Calculated properties

When Li3W4O4(PO4)5 in Cc, no. 9 is calculated with r2SCAN+U, the density is 4.51 g/cm³ and the energy above competing phases is 34 meV/atom. We ran r2SCAN+rVV10 on the C5H7ON3S·3H2O(101) surface in P-1, no. 2 and found that its surface energy is 0.2 J/m2. We ran DFT-r2SCAN on the (110) surface of Ag2C3S3 in P-1 and found that its surface energy is 0.2 J/m2. We ran DFT-r2SCAN on YNi3P2 in C2/m, no. 12 and found that its bulk modulus is 170 GPa. When La16RuPd31B32C16 in I-42m, no. 121 is calculated with r2SCAN, from the elastic constants, the longitudinal sound speed of a polycrystal is 5.56 km/s, the shear sound speed of a polycrystal is 2.72 km/s and the Debye temperature from the elastic constants is 382 K. When the AuGa5Te8(001) surface in P-42m, no. 111 is calculated with r2SCAN+rVV10, the ionization energy is 4.9 eV. When Ti3N in R-3c, no. 167 is calculated with DFT (LDA), the energy of formation is -1.2 eV/atom. When WN2 (tungsten dinitride) in P6_422, no. 181 is calculated with DFT-r2SCAN, the electron mass in the lightest direction is 0.27 mₑ, the electron mass in the heaviest direction is 0.45 mₑ, the electrons' distance to the next band at their edge is 1.58 eV, the electrons' least distance to the next band, among the states near their edge is 1.27 eV, the distance from the electrons' edge to the other spin's is 0.00 eV and the hole mass in the lightest direction is 0.67 mₑ. When KBaIr in P4/nmm is calculated with DFT-r2SCAN, the volume is 43 Å³/atom. When SrNdCuS3 in Pnma is calculated with DFT-r2SCAN, the electronic permittivity by r2SCAN is 6.12. When Mg3UN4 in P2/c, no. 13 is calculated with DFT-r2SCAN, the density is 6.57 g/cm³, the energy above competing phases is 50 meV/atom and the cohesive energy is 4.98 eV/atom. When K4CoMo3O12 in P-1 is calculated with r2SCAN+U, the shear modulus is 13 GPa and the Young's modulus is 35 GPa. We ran DFT-r2SCAN on ZrFeAl in Cmcm (remark: the magnetic order is undecided) and found that its net moment is 0.0 μB/atom. When the Vac_Cu[0] defect in ordered CuIn0.5Ga0.5Te2 in I-4, no. 82 (Cu-rich limit) is calculated with DFT-r2SCAN, the defect formation energy is 0.2 eV. When Hf2ZrAl in P6_3/mmc, no. 194 is calculated with DFT-r2SCAN, the shear modulus is 51 GPa and the Young's modulus is 130 GPa. When Sc3AlB4 in Pmmm is calculated with DFT-r2SCAN, the energy of formation is -0.8 eV/atom. When NdHfSbO6 in P312, no. 149 is calculated with DFT-HSE06 (remark: 4f levels left out), the calculated least direct gap is 5.37 eV and the calculated band gap with spin-orbit coupling is 5.17 eV. When the HfZr3BN3(100) surface in Pm-3m, no. 221 is calculated with r2SCAN+rVV10, the surface energy is 1.8 J/m2. As measured, ZnTe (F-43m) has a band gap of 2.28 eV (cubic, 300 K, direct). When ZnTe (zinc telluride) in F-43m, no. 216 is calculated with an optimally tuned hybrid with spin-orbit coupling, the calculated band gap is 2.4 eV. We ran DFT-r2SCAN on Sr5Bi3 in P6_3/mcm, no. 193 (remark: the magnetic order is undecided) and found that its net moment is 0.1 μB/atom. When Zn2Al2S5 in C2, no. 5 is calculated with a fit to the RPA's screening (on r2SCAN's bands), the inverse range of the screening is 1.26 Å⁻¹. When UNi5 (F-43m) is measured, the formation enthalpy is -237.2 kJ/mol (295 K, solution calorimetry in liquid aluminium). We ran DFT-r2SCAN on UNi5 in F-43m and found that its energy of formation is -0.2 eV/atom. When Ba2Ga3Ge in Fmmm, no. 69 is calculated with DFT-r2SCAN, the mean energy of a set of vacancies is 1.77 eV. When Hf4N in Cmce, no. 64 is calculated with DFT-r2SCAN, the bulk modulus is 141 GPa. We ran r2SCAN+rVV10, for its lowest face on PbSn3 in P-4m2 and found that its surface energy is 0.61 J/m² and its work function is 4.19 eV. We ran DFT-r2SCAN on Ca2BiScO6 in P21/c and found that its shear modulus is 80 GPa and its Young's modulus is 204 GPa. When HgSe (F-43m) is measured, the band gap is 0.0 eV (zero-gap material). When cinnabar-type mercuric selenide in P3_221, no. 154 is calculated with evGW0, the calculated band gap is 1.6 eV. When YZnPO in P4/nmm, no. 129 is calculated with DFT-HSE06, the calculated least direct gap is 2.04 eV and the calculated band gap with spin-orbit coupling is 2.01 eV. When the Li2SrGeTe4(100) surface in I-42m, no. 121 is calculated with band alignment (HSE06, as a correction to r2SCAN+rVV10) (remark: about 0.5 eV more on a face of like energy), the limiting margin for splitting neutral water by HSE06 at the most stable face is -1.12 eV. We ran DFT-r2SCAN on Sr2AlO3Br in P2_1/c, no. 14 and found that its density is 4.02 g/cm³, its energy above competing phases is 46 meV/atom and its cohesive energy is 5.45 eV/atom. We ran r2SCAN+rVV10 on Y5BiTe5 in C2/m, no. 12 and found that its shear modulus is 33 GPa and its Young's modulus is 81 GPa. When Y3Cu4Sn4 in Immm, no. 71 is calculated with r2SCAN+rVV10, the density is 7.40 g/cm³, the energy above competing phases is -21 meV/atom, the cohesive energy is 4.54 eV/atom and the states at Fermi level is 0.19 per eV per atom.